PBE+D3(BJ) gives a 2D sheet of 1T-SnS2 (2L) an ionization energy of 6.73 eV. When SnS2 (P-3m1) is measured, the ionisation energy is 6.44 eV (single crystal, 300 K, slight surface contamination, possible band bending, XPS). DFT (LDA) predicts that a 2D sheet of ordered GeS0.5Se0.5 (No. 11) (4L) has an ionization energy of 4.93 eV. Measurements on GeS0.5Se0.5 (alloy, Pnma) find an ionisation energy of 5.6 eV (XPS). DFT (LDA) predicts that the (010) surface of LaYSc2O6 (Cm) (3.4 Å film) has an ionization energy of 5.46 eV. r2SCAN+rVV10 gives the (110) face of rock-salt CsCl (No. 225) (thickness t = 7.3 Å) an ionization energy of 5.63 eV. As measured, CsCl (Pm-3m) has an ionisation energy of 7.71 eV (photoelectric threshold). hybrid DFT (HSE06) predicts that the (10-10) face of CdS (No. 186) (thickness t = 7.3 Å) has an ionization energy of 6.43 eV. Experimentally, CdS (phase not stated) has an ionisation energy of 7.26 eV (photothreshold). RPBE+D3 gives the (110) face of β-cristobalite SiO2 (No. 122) (thickness t = 8.8 Å) an ionization energy of 7.79 eV. In the lab, SiO2 (amorphous) shows an ionisation energy of 9.4 eV. r2SCAN+D4 predicts that a 2D sheet of ordered LaNI0.5Br0.5 (remark: doubtful) has an ionization energy of 5.29 eV. DFT (r2SCAN) predicts that a 2D sheet of 3R-MoTe2 (layer count 1) has an ionization energy of 5.01 eV. As measured, MoTe2 (P63/mmc) has an ionisation energy of 4.9 eV ((0001) face, photoemission). DFT-PBE gives the (11-20) surface of rhombohedral Bi (R-3m) (6.9 Å film) an ionization energy of 4.45 eV. WC predicts that the (0001) face of Cu3InO2 (No. 166) (thickness t = 13.0 Å) has an ionization energy of 4.29 eV. DFT-PBE gives the (11-20) face of ordered HgSe0.5Te0.5 (No. 156) (thickness t = 6.9 Å) an ionization energy of 5.38 eV. DFT-PBEsol gives the (110) surface of Ba2YNbO6 (Fm-3m) (12.0 Å film) an ionization energy of 5.23 eV. DFT-PBE predicts that the (10-10) face of ordered Cd0.5Zn0.5S (No. 186) (thickness t = 10.4 Å) has an ionization energy of 5.67 eV. DFT-PBEsol predicts that the (100) face of Si2C (No. 44) (thickness t = 8.1 Å) has an ionization energy of 5.10 eV. DFT-PBE predicts that the (100) surface of Cd2Hg3SeTe4 (Imm2) (4.6 Å film) has an ionization energy of 5.30 eV. hybrid DFT (HSE06) predicts that a 2D sheet of ZrSSe (No. 156) (2L) (remark: doubtful) has an ionization energy of 6.14 eV.